When C8H10P2 in P2_1/c is calculated with r²SCAN+D3(BJ), the density is 1.268 g/cm³, the ⟨dNN⟩ is 1.175 angstrom, the lattice parameter a is 6.469 angstrom, the cell angle beta (conventional cell) is 113.7 ° and the d_avg (P site to first-shell neighbours) is 1.546 angstrom.
When YSnGe in P63/mmc is calculated with r2SCAN meta-GGA, the density is 6.258 g/cm³, the ⟨dNN⟩ is 2.904 angstrom, the lattice parameter a is 4.652 angstrom, the lattice constant c is 7.935 angstrom and the ⟨dNN⟩ (Sn site, 3-fold coordination) is 2.686 angstrom.
When Be4Hg3S3Te4 in R3m is calculated with r2SCAN meta-GGA, the density is 6.153 g/cm³, the ⟨dNN⟩ is 2.380 angstrom, the lattice parameter a is 4.022 angstrom, the lattice constant c is 71.90 angstrom and the ⟨dNN⟩ (Be site, 4-fold coordination) is 2.385 angstrom.
We ran DFT (PBEsol) on NiCo4RuNb4 in P4/mmm and found that its density is 9.421 g/cm³, its ⟨dNN⟩ is 2.584 angstrom, its lattice parameter a is 3.067 angstrom, its lattice constant c is 14.38 angstrom and its ⟨dNN⟩ (Nb site, 14-fold coordination) is 2.803 angstrom.
When Ca2TcO4 in I4/mmm is calculated with r2SCAN meta-GGA, the density is 4.555 g/cm³, the ⟨dNN⟩ is 2.040 angstrom, the lattice parameter a is 3.788 angstrom, the lattice constant c is 12.30 angstrom and the ⟨dNN⟩ (Ca site, 9-fold coordination) is 2.619 angstrom.
When NiH3 in R-3c is calculated with DFT (PBEsol), the density is 4.361 g/cm³, the ⟨dNN⟩ is 1.570 angstrom, the lattice parameter a is 4.010 angstrom, the lattice constant c is 10.12 angstrom and the ⟨dNN⟩ (H site, 2-fold coordination) is 1.570 angstrom.
When Ga2In2Te3S in Cmmm is calculated with r2SCAN meta-GGA, the density is 5.548 g/cm³, the ⟨dNN⟩ is 2.729 angstrom, the lattice parameter a is 6.627 angstrom, the lattice constant b is 12.00 angstrom and the lattice constant c is 11.80 angstrom.
We ran DFT (PBEsol) on Ruddlesden-Popper Sr2TiO4 in I4/mmm and found that its density is 5.069 g/cm³, its ⟨dNN⟩ is 2.100 angstrom, its lattice parameter a is 3.876 angstrom, its lattice constant c is 12.52 angstrom and its ⟨dNN⟩ (Ti site, 6-fold coordination) is 1.953 angstrom. As measured, it has a density of 4.7 g/cm³ and a = 3.88, c = 12.6 Å (K2NiF4 type, X-ray diffraction).
We ran DFT (PBEsol) on YCd in Pm-3m and found that its density is 6.691 g/cm³, its ⟨dNN⟩ is 3.190 angstrom, its lattice parameter a is 3.683 angstrom and its ⟨dNN⟩ (Cd site, 8-fold coordination) is 3.190 angstrom. Experiment gives it a = 3.719 Å (diffraction).
When Zn3Ga2NiLu3 in P-62m is calculated with r2SCAN meta-GGA, the density is 9.380 g/cm³, the ⟨dNN⟩ is 2.648 angstrom, the lattice parameter a is 6.740 angstrom, the lattice constant c is 4.136 angstrom and the ⟨dNN⟩ (Zn site, 6-fold coordination) is 2.645 angstrom.
We ran HSE06 hybrid DFT on LiBa2O2F in R-3m and found that its density is 4.274 g/cm³, its ⟨dNN⟩ is 2.221 angstrom, its lattice parameter a is 4.062 angstrom, its lattice constant c is 27.13 angstrom and its ⟨dNN⟩ (Li site, 2-fold coordination) is 1.769 angstrom.
When Cu3Cr in I4/mmm is calculated with DFT (PBEsol) (remark: not the ground state), the density is 8.300 g/cm³, the ⟨dNN⟩ is 2.560 angstrom, the lattice parameter a is 3.685 angstrom, the lattice constant c is 14.30 angstrom and the ⟨dNN⟩ (Cu site, 12-fold coordination) is 2.580 angstrom.